Calculated properties

Crystal  Space group  Case  experiment  Method  Remark  Result
ZrSnS3Te  P3m1  -1.5% biaxial strain in the (0001) plane  -  PBE+D3(BJ)  -  volume 24 Å³ per atom
copper indium diselenide (CuInSe2)  P3m1  -  CuInSe2 (I-42d): volume 24.30 Å³/atom (293 K, diffraction)  PBEsol  -  volume 24 Å³ per atom
Si3Sb4  Fd-3m  -  -  PBEsol  -  theoretical bandgap energy 0.0 eV
molybdenum trisulfide (MoS3)  -  two-dimensional (2D) nanosheet  -  HSE06  doubtful: the cells may differ in a second way, such as a distortion that only some of them made, so their differences needn't come from the stated change  electron affinity (EA) 5.1 eV
niobium rhodium sulfide NbRhS4  -  two-dimensional (2D) nanosheet  -  PBEsol  -  mean nearest-neighbor separation 2.369 Å; distance between the outermost atomic planes 3.247 Å; lattice parameter a 3.425 Å; b 11.23 Å; ⟨d⟩ from the Nb site to its 8 NNs 2.568 Å
L12 TiZn3  -  -  volume 15.20 Å³/atom (diffraction)  PBEsol  -  volume 14 Å³ per atom
wurtzite ZnO  P63mc  +1.8% shear strain between [1-100] and [0001]  -  PBE  -  E_strain 0.467 meV per atom; τ_shear 0.664 GPa
sodium copper sulfide Na2Cu4S3  C2/m  +1.2% biaxial strain in the (010) plane  -  HSE06  -  theoretical min. direct gap 0.705 eV
Ge2BiSbTe5  P1  P1 order with 44% unlike pairs  -  MACE-MPA-0 (machine-learned potential)  -  relative energy E_rel (reference: Cm ordering) 0.304 meV per atom
SnZnTe2  I4/mcm  -  -  PET-OMAD-S (machine-learned potential)  -  Γ-point frequency of the computational cell's topmost phonon branch 128.3 cm⁻¹
Al3PN4  P3m1  on the lattice of Al3BN4  -  PBE  -  mean nearest-neighbor separation 1.810 Å; mean first-shell distance at the P site 1.733 Å
Pb2SSe  P2_1/m  -1.2% uniaxial strain along [001]  -  PBE  -  lattice parameter a 10.61 Å; b 4.341 Å; cell length c 10.46 Å; volumetric mass density 7.672 g/cm3; mean nearest-neighbor separation 3.023 Å; shortest Pb–neighbor distance in the first coordination shell 2.991 Å